Simulation summary

PBEsol gives AlB2-type MnB2 (space group P6/mmm) a formation energy from the elements of -0.3 eV per atom. As measured, it has a formation enthalpy of -94.14 kJ/mol (298 K).
HSE06 gives BaNiF4 (space group Cmc21) (remark: in its own antiferromagnetic order) a net spin moment of 0.0 μB/atom.
LDA predicts that alpha′-Ga2S3 (space group Cc, no. 9) has a maximum Gamma-point phonon wavenumber with the LO-TO correction of 424 cm⁻¹. When Ga2S3 (γ, F-43m) is measured, the zone-centre LO phonon is 10.8 THz (298 K, infrared reflectivity).
r2SCAN+D3 predicts that Pb5S2I6 (space group C2/m, no. 12) has a mean atomic volume of 36 Å3/atom. Experiment gives it a volume of 35.26 Å³/atom (diffraction).
vdW-DF-cx gives wolframite InTaO4 an effective isotropic shear modulus μ of 70.5 GPa, an aggregate Young's modulus of 187 GPa, an isotropic Poisson ratio ν of 0.325, an elastic stiffness constant C11 of 253 GPa, an elastic stiffness constant C12 of 151 GPa and an elastic stiffness constant C13 of 148 GPa.
HSE06 predicts that MnP-type CoP has a local spin moment on Co of 0.41 μ_B.
LAK predicts that Zr2InC MAX phase has a bulk modulus B of 119 GPa. Experimentally, Zr2InC (P63/mmc) has a bulk modulus of 127 GPa (211 MAX phase, hexagonal, powder, high-pressure XRD in DAC).
r²SCAN predicts that Pb4Ga4GeS12 (space group P-421c, no. 114) has an a of 12.799 Å and a lattice constant c of 6.204 Å. When Pb4Ga4GeS12 (P-421c) is measured, a = 12.673, c = 6.128 Å (293 K, diffraction).
optB86b-vdW gives EuO (space group Fm-3m) a mean atomic volume of 16 Å3/atom. In the lab, it shows a volume of 17.01 Å³/atom (diffraction).
revPBE+D3 predicts that K3B6O10Br (space group R3m, no. 160) has a formation energy from the elements of -2.3 eV per atom.
RPBE predicts that LiOH (space group P4/nmm, no. 129) (remark: it relaxed far from the starting structure) has a mean atomic volume of 12 Å3/atom. Experimentally, LiOH (P4/nmm) has a volume of 9.08 Å³/atom (diffraction).
revPBE gives zabuyelite (Li2CO3) (space group C2/c) an a of 8.441 Å, a lattice parameter b of 5.062 Å, a lattice constant c of 6.561 Å and a lattice angle β of 114.14 °. In the lab, it shows a = 8.361, b = 4.977, c = 6.196 Å (298 K, neutron powder diffraction, on the paper's own axes).